Compound; Space group; System; lab value; Functional; Remark; Result
Sc3InAl2N6; Cm; -; -; GGA-PBEsol; -; enthalpy of formation -1.36 eV/atom
orthorhombic Ag6SiZn; Pmm2; +1.5% biaxial strain in the (001) plane; -; WC; -; volume 16.5 Å3/atom
monoclinic O5Pb2Te; C2/c; -; -; GGA-PBE; -; calculated direct gap Eg,dir 2.169 eV
2H-AlAuO2; -; -; -; HSE06@PBE; -; calculated VBM–CBM gap 1.57 eV
ZrSe2; -; sheet; -; WC; -; calculated direct gap Eg,dir 1.064 eV
cubic Fe2O4Ti; Fd-3m; -; a = 8.521 Å (spinel), density 4.91 g/cm³ (ulvospinel); GGA-PBEsol; -; "lattice parameter along the a axis 8.394 angstrom; D_calc 5.021 g/cm^3; nearest-neighbor distance averaged over all atoms 1.909 angstrom"
tetragonal C2Fe5ScSn2; I4/mmm; -; -; PET-OMat-S (machine-learned potential); not the ground state; "G_Hill 62.75 GPa; Young's modulus E in the Hill approximation 147.2 GPa; elastic modulus C11 236.1 GPa; elastic modulus C12 39.47 GPa; elastic modulus C13 -14.49 GPa; elastic modulus C33 194.4 GPa"
tetragonal HfN8Si5; I-4; -; -; GGA-PBE; -; electron band mass 0.46 m0
B2 AlIr; Pm-3m; at 2 GPa; -; MACE-MPA-0 (machine-learned potential); -; volume 13.5 Å3/atom
LiPb2ReO6; Fm-3m; -; -; MACE-MPA-0 (machine-learned potential); without LO-TO splitting; ω_max(Γ) 795 cm^-1
wurtzite GaSb; P63mc; -; GaSb (F-43m): formation enthalpy -41.9 kJ/mol; MS2; -; enthalpy of formation -0.13 eV/atom
tetragonal MoN2Zr; P4/mmm; -; -; GGA-PBEsol; -; "density of states within about 0.2 eV of the Fermi energy 0.615 states/eV per atom; average vF 5.060 10⁵ m/s"